DFT results

When the (100) surface of TaWN2 (Pmn21) (7.6 Å film) is calculated with PBEsol, the computed band-gap energy is 0.0 eV.
We ran HSE06 on SnCdSrH2(11-20) (P3m1) (9.5 Å thin film) and found that its computed band-gap energy is 0.9 eV.
We ran rev-vdW-DF2 on a 2D sheet of ordered In0.5Ga0.5Se0.5Te0.5 (R3m) (2-layer slab) (remark: doubtful: the cell isn't fully relaxed) and found that its computed band-gap energy is 0.1 eV.
When a (010) film of InGaAlAs3 (about 10 Å thick ({100} on the underlying tetragonal axes)) is calculated with PBE, the computed band-gap energy is 0.8 eV.
We ran vdW-DF-cx on a 2D sheet of ordered InTe0.5Se0.5 (Cm) (2-layer slab) and found that its computed band-gap energy is 0.9 eV.
As measured, BN (R3m) has an optical gap of 6.15 eV (film, 1 layer, 4 K, deep-UV reflectance contrast). We ran HSE06@PBE on a 2D sheet of rhombohedral BN (4-layer slab) and found that its computed band-gap energy is 5.4 eV.
We ran HSE06@PBE on ordered Mg0.625Zn0.375Se0.75Te0.25 (P1) and found that its computed band-gap energy is 2.6 eV.
We ran vdW-DF on Mo3PtTe8 (Pmm2) and found that its computed band-gap energy is 0.0 eV.
When NiCoFeMn(110) (Pmm2) (4.0 Å thin film) is calculated with LDA, the computed band-gap energy is 0.0 eV.
When Be5Zr (P6/mmm) is calculated with LDA, the computed band-gap energy is 0.0 eV.
When Lu2Mg (R32) is calculated with r²SCAN+rVV10, the computed band-gap energy is 0.0 eV.
When AlMnY(100) (P4/nmm) (8.4 Å thin film) is calculated with PBEsol, the computed band-gap energy is 0.0 eV.
Experiment gives ZnAg (phase not stated) a band gap of 0 eV (metallic, no gap). When ZnAg (R-3m) is calculated with PBEsol, the computed band-gap energy is 0.0 eV.
In the lab, GeO2 (P42/mnm) shows a band gap of 4.68 eV (rutile). When rutile GeO2 is calculated with HSE06, the computed band-gap energy is 3.4 eV.
When Al2InAs3 (Imm2) is calculated with HSEsol, the computed band-gap energy is 1.6 eV.
When ordered Si0.75Ge0.25 (P-4m2) is calculated with B3LYP, the computed band-gap energy is 1.6 eV.
Measurements on RhAgO2 (R-3m) find an optical gap of 1.7 eV (the onset of absorption, at an unstated temperature, by diffuse reflectance, on a powder in KBr). When RhAgO2(10-10) (P6_3/mmc) (10.6 Å thin film) is calculated with PBEsol (remark: doubtful: the gap is so narrow that the bands may be crossed or inverted), the computed band-gap energy is 0.1 eV.
We ran PBEsol on a (110) film of MnPtSb (about 11 Å thick, with Re for the outermost Mn) and found that its computed band-gap energy is 0.0 eV.
When bulk SiO2 (amorphous, fused silica) is measured, the band gap is 9.0 eV (298 K). When the (110) surface of orthorhombic tridymite (SiO2) (C2221) (4.4 Å film) is calculated with HSE06, the computed band-gap energy is 7.2 eV.
Experimentally, ZnTe (P63mc) has an optical gap of 3.13 eV (nanostructure, 1.5 nm, (11-20) face, UV-Vis absorption). When the (11-20) surface of wurtzite ZnTe (P63mc) (4.4 Å film) is calculated with PBE, the computed band-gap energy is 2.7 eV.
In experiments on bulk GaAs0.5Sb0.5 (alloy, F-43m), the band gap is 0.81 eV. We ran optB88-vdW on CuPt-ordered GaAs0.5Sb0.5(11-20) (R3m) (4.2 Å thin film) and found that its computed band-gap energy is 1.2 eV.
When SnPbO2 (P4/nmm) is calculated with PBE0@PBE, the computed band-gap energy is 1.8 eV.
When a sheet of SnGeSSe3 (Pm) (1 layer) is calculated with LDA, the computed band-gap energy is 0.2 eV.
When ordered Na0.5Li0.5O4Cl (Amm2) is calculated with SCAN (remark: doubtful: the cell isn't fully relaxed), the computed band-gap energy is 6.7 eV.
In the lab, bulk Ag2CO3 (monoclinic, P21/m) shows a band gap of 2.5 eV. We ran PBEsol on Ag2CO3(001) (P2_1/m) (14.8 Å thin film) and found that its computed band-gap energy is 0.8 eV.
As measured, bulk AlLaO3 (perovskite) has a band gap of 5.6 eV (d-state bandgap). When AlLaO3(100) (I4/mcm) (8.1 Å thin film) is calculated with HSE06@PBE, the computed band-gap energy is 5.5 eV.
Measurements on bulk GaN (zincblende, F-43m) find a band gap of 3.3 eV (0 K, direct). When the (110) surface of zinc-blende GaN (F-43m) (4.8 Å film) is calculated with PBE0@PBE, the computed band-gap energy is 3.0 eV.
When a (010) slab of MnCoP2 (thickness ≈ 10 Å, indices referred to the ordered cell) is calculated with PBEsol (remark: doubtful), the computed band-gap energy is 0.0 eV.
We ran vdW-DF-C09 on a 2D sheet of ordered HfSe1.5S1.5 (Pm) (2-layer slab) (remark: doubtful: the gap is so narrow that the bands may be crossed or inverted) and found that its computed band-gap energy is 0.1 eV.
As measured, bulk Bi2Te2S (R-3m) has a band gap of 0.22 eV (polycrystal, from the Seebeck coefficient against temperature). We ran PBE+D3(BJ) on a 2D sheet of Bi2Te2S (R-3m) (2-layer slab) and found that its computed band-gap energy is 0.6 eV.
When a sheet of SiH (P-3m1) (5 layers) is calculated with LDA, the computed band-gap energy is 1.9 eV.
We ran HSE06@PBE on Al2GeSiO7(010) (Cm) (7.8 Å thin film) and found that its computed band-gap energy is 4.7 eV.